Computed values

Pb7S5Se2 (P-1), neutral Se monovacancy, 28-atom simulation cell, with respect to the elemental phases
functional: DFT (PBEsol)
remark: doubtful
E_f: 1.9 eV

MgZnGa4O8 (C2/m), neutral interstitial O, 28-atom supercell
functional: SOGGA
calculated largest gap near E_F: 1.746 eV
calculated highest occupied to lowest unoccupied eigenvalue gap: 1.746 eV
observed: undoped MgZnGa4O8 (alloy, Fd-3m): band gap 4.75 eV (optical absorption)

In2PSb (P1), neutral In vacancy (site 2 of 4), 32-atom cell, from the pure elements
functional: PET-MAD-S 1.6 (machine-learned potential)
E_f: 2.7 eV

W2S3Te (C2/m), two-dimensional crystal, 1 layer thick
functional: rev-vdW-DF2
harmonic mean of the directional hole effective masses: 0.522 m_0

CsIF (I4/mmm)
functional: DFT (PBEsol)
heat of formation: -1.9 eV per atom

CaMgSb2 (Pmmn), (100) surface, 4.4 Å film
functional: HISS
ionization energy: 4.8 eV

Tl3OAt (P6_3/mmc), neutral At monovacancy, 30-atom supercell
functional: r2SCAN meta-GGA
remark: doubtful
net magnetic moment of the simulation cell (spin only): 0.401 μB
highest spin moment of any atom: 0.007 μB

ZrPdGe (Pnma)
functional: DFT (PBEsol)
V/N: 17 Å3/atom

CuAs2Se (P3m1), two-dimensional crystal, 1 layer thick
functional: r2SCAN+D3(BJ)
remark: doubtful
E_vac − E_F: 4.4 eV

W7Mo (R-3m), neutral W vacancy (site 1 of 3), 32-atom cell, W-rich
functional: PET-OMat-S (machine-learned potential)
E_f: 3.2 eV

Sc2Co3Ga(10-10) (P6_3/mmc), thickness t = 4.3 Å
functional: HISS
calculated band gap: 0.0 eV

zinc-blende InAs (F-43m), B incorporated on the In sublattice, dopant: B, 3.7%
functional: r2SCAN meta-GGA
cell length a: 6.061 Å
⟨d_NN⟩ (dopant site, 4-fold coordination): 2.205 Å
per-atom volume change ΔV/V_0: -2.309 %

Nb2IrAl3(10-10) (P6_3/mmc), thickness t = 8.9 Å
functional: r2SCAN meta-GGA
surface formation energy: 1.9 J/m2

TiWPt2Al4 (Pmm2)
functional: r2SCAN meta-GGA
cell length a: 3.863 Å
lattice parameter b: 4.017 Å
c-axis length: 7.812 Å

hcp Fe (P63/mmc), Ga substituting for Fe, 1 in 36
functional: r2SCAN meta-GGA
cell length a: 2.539 Å
c-axis length: 4.387 Å
per-atom volume change ΔV/V_0: 24.18 %

CoAuIn3 (P3m1), Pb substituting for In (9-fold site), 1 in 18
functional: PET-OMat-S (machine-learned potential)
energy of substitution: 0.7 eV

Ba2TlPCl2 (P-6m2), neutral Tl-on-Ba antisite defect, 24-atom simulation cell, with respect to the elemental phases
functional: r2SCAN meta-GGA
E_f: 2.2 eV

GeSb4Se7 (P-3m1), P incorporated on the Se sublattice (site 1 of 4), 1 in every 21 substituted
functional: r2SCAN+rVV10
cell length a: 4.000 Å
c-axis length: 22.33 Å
⟨d_NN⟩ (dopant site, 6-fold coordination): 2.840 Å
per-atom volume change ΔV/V_0: -1.898 %

Fe2TlSe2 (I4/mmm), (100) surface, 7.2 Å film
functional: DFT (PBEsol)
average nearest-neighbour interatomic distance: 2.512 Å
height difference between the highest and lowest nuclei in the film: 5.836 Å
shortest interatomic contact: 2.307 Å

U2SbN2(11-20) (P-3m1), thickness t = 3.8 Å
functional: HSE06 hybrid DFT
remark: doubtful
electron affinity (EA): 3.5 eV

WRu2Zn(110) (P4/mmm), thickness t = 8.6 Å
functional: HISS
E_vac − E_F: 5.0 eV

SrMgSn (Pnma)
functional: HSE06 hybrid DFT
remark: doubtful: it includes the strain energy of another functional's geometry
heat of formation: -0.6 eV per atom

SrMg3Ag2 (P6/mmm), neutral interstitial H, 36-atom simulation cell, with respect to the elemental phases
functional: MACE-MPA-0 (machine-learned potential)
E_f: -0.5 eV

TiAs2-type HfSb2(010), thickness t = 18.7 Å
functional: HSE06 hybrid DFT
calculated band gap: 0.0 eV